Simulation summary

Compound & Space group & System & Functional & Remark & Result & measured \\
\hline
rock-salt strontium sulfide & No. 225 & - & r2SCAN & - & m$_h$* (harmonic average over directions) 0.545 m_0 & - \\
SrMg$_2$Sb$_2$ & No. 164 & using the CaMg$_2$Sb$_2$ cell parameters & LDA & - & m$_h$* (harmonic average over directions) 0.212 m_0 & - \\
3C-silicon carbide & - & (001) in-plane biaxial strain of +0.5% & GFN1-xTB (tight binding) & - & m$_h$* (harmonic average over directions) 0.724 m_0; energy relative to the unstrained structure 0.615 meV atom⁻¹; average in-plane stress (tensile positive) 1.741 GPa & unstrained SiC (3C, F-43m): hole mass 0.45 m_e \\
Li3Sb & Fm-3m & -1.6% uniaxial strain along [110] & GLLB-SC & - & m$_h$* (harmonic average over directions) 0.321 m_0 & - \\
YGaN2 & P-4m2 & +1.5% biaxial strain in the (110) plane, other dimensions held & PBE & - & m$_h$* (harmonic average over directions) 1.453 m_0 & - \\
zinc-blende beryllium selenide & - & - & PBE & - & m$_h$* (harmonic average over directions) 0.358 m_0 & - \\
Tl$_3$TaO$_4$ & No. 217 & - & r2SCAN & - & m$_h$* (harmonic average over directions) 1.481 m_0 & - \\
stishovite (SiO2) & P42/mnm & - & PBEsol & - & m$_h$* (harmonic average over directions) 1.229 m_0; Hill shear modulus 209.8 GPa; polycrystalline Young's modulus (Hill) 508.0 GPa; elastic stiffness constant C$_{11}$ 420.2 GPa; elastic stiffness constant C$_{12}$ 197.0 GPa & shear modulus 220.3 GPa (stishovite), Young's modulus 536.2 GPa (stishovite), C11 453 GPa (stishovite (rutile structure), 298 K), C12 211 GPa (stishovite (rutile structure), 298 K) \\
B4 magnesium oxide & - & using the ZnO cell parameters & r2SCAN & - & m$_h$* (harmonic average over directions) 1.155 m_0 & - \\
zinc-blende aluminum arsenide & - & (110) in-plane biaxial strain of -0.8% & r2SCAN & - & m$_h$* (harmonic average over directions) 0.271 m_0; energy relative to the unstrained structure 1.553 meV atom⁻¹; average in-plane stress (tensile positive) -1.321 GPa & - \\
Ruddlesden-Popper strontium orthotitanate & - & (001) in-plane biaxial strain of -2% & WC & - & m$_h$* (harmonic average over directions) 1.361 m_0; energy relative to the unstrained structure 10.49 meV atom⁻¹; average in-plane stress (tensile positive) -6.532 GPa & - \\
zinc-blende Si$_{0.5}$Ge$_{0.5}$ & No. 216 & - & PBE & - & m$_h$* (harmonic average over directions) 0.150 m_0 & - \\
La2O2Se & P-3m1 & +2.25% uniaxial strain along [0001] & BLYP & - & m$_h$* (harmonic average over directions) 0.993 m_0; energy relative to the unstrained structure 3.692 meV atom⁻¹; uniaxial stress σ (positive in tension) 2.435 GPa & - \\
zinc telluride & No. 216 & - & revPBE+D3(BJ) & - & m$_h$* (harmonic average over directions) 0.202 m_0 & hole mass 0.6 m_e (zinc blende, single value) \\
ordered Ga$_{0.5}$Al$_{0.5}$P & No. 115 & ε$_{biax}$ = +3.6% in the (110) plane, all other strains zero & r2SCAN & - & m$_h$* (harmonic average over directions) 0.267 m_0; energy relative to the unstrained structure 31.05 meV atom⁻¹; average in-plane stress (tensile positive) 6.383 GPa & - \\
cuprous oxide & No. 224 & (001) in-plane biaxial strain of -0.5% & WC & - & m$_h$* (harmonic average over directions) 0.375 m_0; energy relative to the unstrained structure 0.128 meV atom⁻¹; average in-plane stress (tensile positive) -0.207 GPa & unstrained Cu2O (cuprite, Pn-3m): hole mass 0.7 m_e (single crystal, 1.2 K, magneto-absorption up to 32 T with exciton level fit) \\
HfSiO4 & I41/amd & at 3 GPa & PBE & doubtful & m$_h$* (harmonic average over directions) 2.440 m_0 & - \\
boron nitride & No. 216 & +1.2% [110] uniaxial strain & WC & - & m$_h$* (harmonic average over directions) 0.572 m_0 & - \\
zinc-blende CdTe & F-43m & - & PBE & - & m$_h$* (harmonic average over directions) 0.135 m_0 & hole mass 0.72 m_e \\
GaAl$_2$P$_2$As & No. 156 & (0001) in-plane biaxial strain of +2% & LDA & - & m$_h$* (harmonic average over directions) 0.259 m_0; energy relative to the unstrained structure 9.331 meV atom⁻¹; average in-plane stress (tensile positive) 3.514 GPa & - \\
calcium magnesium tungstate & No. 225 & - & vdW-DF2 & - & m$_h$* (harmonic average over directions) 1.337 m_0 & - \\
KNa$_2$CuO$_2$ & No. 107 & under 12 GPa & PBEsol & doubtful & m$_h$* (harmonic average over directions) 2.219 m_0 & - \\
MgZn$_2$O$_3$ & No. 139 & -2.25% [001] uniaxial strain & MS2 & - & m$_h$* (harmonic average over directions) 1.080 m_0; energy relative to the unstrained structure 2.841 meV atom⁻¹; uniaxial stress σ (positive in tension) -4.667 GPa & - \\
wurtzite aluminum nitride & - & (0001) in-plane biaxial strain of -1% & PBE & - & m$_h$* (harmonic average over directions) 0.764 m_0; energy relative to the unstrained structure 3.134 meV atom⁻¹; average in-plane stress (tensile positive) -4.681 GPa & - \\
zinc-blende ZnS & - & under 6 GPa & PBEsol & - & m$_h$* (harmonic average over directions) 0.361 m_0; Hill shear modulus 33.20 GPa; polycrystalline Young's modulus (Hill) 90.17 GPa; elastic stiffness constant C$_{11}$ 131.2 GPa; elastic stiffness constant C$_{12}$ 92.89 GPa & ZnS (F-43m) at ambient pressure: Young's modulus 74.5 GPa (Cleartran); ZnS (cubic, F-43m) at ambient pressure: C11 107.9 GPa (single crystal, 298 K); ZnS (sphalerite, F-43m) at ambient pressure: shear modulus 31.5 GPa (298 K, isotropic average); ZnS (zincblende, F-43m) at ambient pressure: hole mass 0.59 m_e (300 K), C12 65.3 GPa (300 K) \\
copper indium sulfide & No. 166 & - & PBEsol & doubtful & m$_h$* (harmonic average over directions) 0.700 m_0 & CuInS2 (roquesite, I-42d): hole mass 1.3 m_e (Hall effect) \\
rock-salt SrO & Fm-3m & +2.25% biaxial strain in the (001) plane & GLLB-SC & doubtful & m$_h$* (harmonic average over directions) 1.143 m_0 & - \\
Sc$_2$AlN$_3$ & No. 139 & - & optB88-vdW & - & m$_h$* (harmonic average over directions) 0.347 m_0 & - \\
Cu2SiO3 & Cmc21 & - & PBE & doubtful & m$_h$* (harmonic average over directions) 2.126 m_0 & - \\
zinc-blende gallium phosphide & No. 216 & under 1.5 GPa & PBEsol & - & m$_h$* (harmonic average over directions) 0.212 m_0; Hill shear modulus 53.69 GPa; polycrystalline Young's modulus (Hill) 134.7 GPa; elastic stiffness constant C$_{11}$ 141.1 GPa; elastic stiffness constant C$_{12}$ 66.76 GPa & GaP (F-43m) at ambient pressure: shear modulus 55.3 GPa (isotropic average of measured elastic constants), Young's modulus 140 GPa; GaP (cubic ZnS structure, F-43m) at ambient pressure: C11 141.2 GPa; GaP (cubic, F-43m) at ambient pressure: hole mass 0.6 m_e; GaP (zincblende, F-43m): C12 62.53 GPa (single crystal, 300 K, n-type, 1-8e16 cm-3) \\
Mg$_2$ZnO$_3$ & No. 139 & ε$_{biax}$ = +2.25% in the (001) plane, all other strains zero & PBEsol & - & m$_h$* (harmonic average over directions) 0.882 m_0; energy relative to the unstrained structure 9.718 meV atom⁻¹; average in-plane stress (tensile positive) 7.559 GPa & - \\
CdPb$_3$F$_8$ & No. 221 & - & PBE & - & m$_h$* (harmonic average over directions) 2.444 m_0; Hill shear modulus 21.54 GPa; polycrystalline Young's modulus (Hill) 58.81 GPa; highest Γ-point phonon frequency of the simulation cell 331.4 cm^-1; excess enthalpy over a mechanical mixture of Fm-3m PbF$_2$ and Fm-3m CdF$_2$ 11.07 meV atom⁻¹; VRH Poisson's ratio 0.365 & - \\